Simulation summary

Compound  Space group  Case  Method  Remark  top zone-centre optical mode [cm-1]  measured
Al8As7P  Pmm2  -  DFT-PBEsol  without LO-TO splitting  415  -
BN  Fmm2  -3.6% biaxial strain in the (010) plane  GFN1-xTB (tight binding)  without LO-TO splitting  1486  unstrained BN (hexagonal, AA' stacking, P63/mmc): highest zone-centre phonon = 1366 cm⁻¹ (Raman spectroscopy)
scandium aluminate (ScAlO3)  R3c  +1.5% biaxial strain in the (0001) plane  SevenNet-0 (machine-learned potential)  without LO-TO splitting  675  -
ZrSnS4  P2/m  +2% uniaxial strain along [001]  PBE+D3(BJ)  without LO-TO splitting  323  -
GeSSe  P3m1  -  r²SCAN+rVV10  without LO-TO splitting  365  -
MnPd2Ge  Fm-3m  on the lattice of MnCo2Ge  DFT (r2SCAN)  without LO-TO splitting  328  -
BiAsSe2Te  R3m  -  DFT (LDA)  without LO-TO splitting  200  -
MgCdCu2O4  Pm  -  PET-OMat-S (machine-learned potential)  without LO-TO splitting  517  -
indium arsenide (InAs)  P63mc  on the lattice of InSb  PET-OMAD-S (machine-learned potential)  without LO-TO splitting  161  unstrained InAs (zinc blende, F-43m): highest zone-centre phonon = 218.7 cm⁻¹ (300 K, micro-Raman backscattering)
PtTi3Si4  Amm2  -  MACE-MPA-0 (machine-learned potential)  without LO-TO splitting  297  -
Rb4WS4  P-43m  -  PET-OMat-S (machine-learned potential)  without LO-TO splitting  360  -
ZrPtGe  F-43m  -  PW91  without LO-TO splitting  201  -
cubic zinc telluride  -  -4.5% uniaxial strain along [110]  DFT (r2SCAN)  without LO-TO splitting  184  unstrained ZnTe (zinc blende, F-43m): highest zone-centre phonon = 177 cm⁻¹ (single crystal, 300 K, off-resonance Raman)
Li2IrIn  F-43m  -  DFT-PBEsol  without LO-TO splitting  395  -
Ga3AlAs4  P3m1  -0.75% uniaxial strain along [0001]  MACE-MPA-0+D3(BJ) (machine-learned potential)  without LO-TO splitting  349  -
gamma-CuTi-type TiAg  -  -0.75% uniaxial strain along [100]  EAM (force field)  without LO-TO splitting  258  -